| Compound | Symmetry | System | Functional | Remark | Result | measured |
|---|---|---|---|---|---|---|
| ordered Ga0.5Al0.5N | Cm | substitutional As on the N site (As_N) (site 4 of 6), 1 of 18 replaced | HSE06@PBE | - | calculated largest E_g near the Fermi energy 2.859 eV; calculated E_LUMO − E_HOMO 2.859 eV | - |
| ordered Hf0.25Zr0.75S2 | P1 | neutral interstitial F (F_i), 24-atom supercell | DFT (r2SCAN) | - | calculated largest E_g near the Fermi energy 0.420 eV; calculated E_LUMO − E_HOMO 0.420 eV | - |
| HfSn2GeO8 | Imm2 | neutral O vacancy (site 2 of 4), 36-atom cell | HSE06@PBE | - | calculated largest E_g near the Fermi energy 2.394 eV; calculated E_LUMO − E_HOMO 2.394 eV | - |
| rhombohedral Ca3SiO5 | R3m | neutral Ca vacancy (site 1 of 3), 27-atom cell | hybrid DFT (HSE06) | - | calculated largest E_g near the Fermi energy 3.426 eV; calculated E_LUMO − E_HOMO 0.867 eV; net spin magnetisation per cell 2 Bohr magnetons; largest local magnetic moment (spin contribution) 0.790 Bohr magnetons | - |
| SiO2 (silicon dioxide) | P1 | neutral O monovacancy (V_O) (site 8 of 8), 24-atom supercell | HSE06@PBE | - | calculated largest E_g near the Fermi energy 6.027 eV; calculated E_LUMO − E_HOMO 6.027 eV | undoped SiO2 (amorphous, fused silica): band gap 9.0 eV (298 K) |
| CuGaSTe | I212121 | - | DFT (PBE) | - | calculated largest E_g near the Fermi energy 0.204 eV; calculated E_LUMO − E_HOMO 0.204 eV | - |
| YbMg2Bi2 | P-3m1 | under -1.2% of biaxial strain in the (0001) plane | HSE06+D3(BJ) | 4f levels left out | calculated largest E_g near the Fermi energy 1.063 eV; calculated E_LUMO − E_HOMO 1.063 eV | unstrained YbMg2Bi2 (P-3m1): band gap 0.2 eV (powder, thermal gap from Arrhenius fit of intrinsic resistivity) |
| baddeleyite (zirconium oxide) | - | - | PBE0@PBE | - | calculated largest E_g near the Fermi energy 6.282 eV; calculated E_LUMO − E_HOMO 6.282 eV | band gap 5.5 eV |
| Na4HgP2 | R-3m | substitutional Ge on the P site (Ge_P), 1 of 8 replaced | PBE0 | - | calculated largest E_g near the Fermi energy 0.772 eV; calculated E_LUMO − E_HOMO 0.000 eV; net spin magnetisation per cell 1 Bohr magnetons; largest local magnetic moment (spin contribution) 0.211 Bohr magnetons | - |
| orthorhombic magnesium silicon nitride | Pna21 | substitutional Zn on the Mg site (Zn_Mg), 1 of 8 replaced | HSE06@PBE | - | calculated largest E_g near the Fermi energy 5.166 eV; calculated E_LUMO − E_HOMO 5.166 eV | undoped MgSiN2 (wurtzite-type superstructure, orthorhombic, Pna21): band gap 5.6 eV (powder, X-ray absorption and emission spectroscopy) |
| ordered Sb2S0.5Se2.5 | - | neutral Se monovacancy (V_Se) (site 2 of 3) in a sheet, 20-atom supercell | hybrid DFT (HSE06) | - | calculated largest E_g near the Fermi energy 0.571 eV; calculated E_LUMO − E_HOMO 0.571 eV | - |
| B-tantalum(V) oxide | - | substitutional N on the O site (N_O) (site 1 of 3), with 5% nitrogen | HSE06@PBE | - | calculated largest E_g near the Fermi energy 2.198 eV; calculated E_LUMO − E_HOMO 1.521 eV; net spin magnetisation per cell 1 Bohr magnetons; largest local magnetic moment (spin contribution) 0.254 Bohr magnetons | undoped Ta2O5 (phase not stated): band gap 4.0 eV (approximate) |
| wolframite-type MnMoO4 | P2/c | - | HSE03 | not the ground state | calculated largest E_g near the Fermi energy 1.074 eV; calculated E_LUMO − E_HOMO 1.074 eV; largest local magnetic moment (spin contribution) 4.423 Bohr magnetons | - |
| Si (elemental silicon) | - | - | DFT (r2SCAN) | doubtful: the k-points may have missed a band edge, or a crossing of bands | calculated largest E_g near the Fermi energy 0.799 eV; calculated E_LUMO − E_HOMO 0.799 eV | band gap 1.11 eV (cubic) |
| NaNCO | R3m | - | DFT (r2SCAN) | - | calculated largest E_g near the Fermi energy 4.987 eV; calculated E_LUMO − E_HOMO 4.987 eV | - |
| ZrSn2GeO8 | I-4 | - | HSE06@PBE | - | calculated largest E_g near the Fermi energy 3.493 eV; calculated E_LUMO − E_HOMO 3.493 eV | - |
| KH2PO3Te | Cm | - | MS2 | - | calculated largest E_g near the Fermi energy 3.573 eV; calculated E_LUMO − E_HOMO 3.573 eV | - |
| Fe2Se3O9 | P63/m | - | BLYP | not the ground state | calculated largest E_g near the Fermi energy 0.341 eV; calculated E_LUMO − E_HOMO 0.341 eV | - |
| ordered ZnSe0.5Te0.5 | P2 | - | HSE06@PBE | - | calculated largest E_g near the Fermi energy 1.276 eV; calculated E_LUMO − E_HOMO 1.276 eV | ZnSe0.5Te0.5 (alloy, F-43m): band gap 2.12 eV |
| Ca2AsCl | P3m1 | substitutional Se on the Cl site (Se_Cl), 1 of 9 replaced | DFT (r2SCAN) | - | calculated largest E_g near the Fermi energy 2.114 eV; calculated E_LUMO − E_HOMO 0.000 eV | - |
| spinel nickel orthogermanate | - | - | hybrid DFT (HSE06) | - | calculated largest E_g near the Fermi energy 3.603 eV; calculated E_LUMO − E_HOMO 3.603 eV; largest local magnetic moment (spin contribution) 1.703 Bohr magnetons | ordered moment 2.2 μB (spinel, for Ni, neutron diffraction) |
| Ge2SeTe | Cm | - | HSE06@PBE | doubtful: the step to a band edge, which was taken from another method's bands, may not hold here | calculated largest E_g near the Fermi energy 0.697 eV; calculated E_LUMO − E_HOMO 0.697 eV | - |
| BiSbS3 | P-1 | neutral S-on-Sb antisite (S_Sb), 30-atom supercell | DFT-LDA | - | calculated largest E_g near the Fermi energy 0.476 eV; calculated E_LUMO − E_HOMO 0.000 eV | - |
| ordered LiTa0.5Nb0.5S3 | R3 | neutral Nb-on-Li antisite (Nb_Li) (site 2 of 2), 30-atom supercell | HSEsol | doubtful | calculated largest E_g near the Fermi energy 0.413 eV; net spin magnetisation per cell 0.500 Bohr magnetons; largest local magnetic moment (spin contribution) 0.437 Bohr magnetons | - |